Simulation summary

At the r2SCAN meta-GGA level, monoclinic W₂CuYO₈ (P2/c) shows a volume of 12 Å³ per atom. Measurements on it find a volume of 12.21 Å³/atom (diffraction).

At the r2SCAN meta-GGA level, orthorhombic calcium thioaluminate (Fddd) shows a volume of 22 Å³ per atom.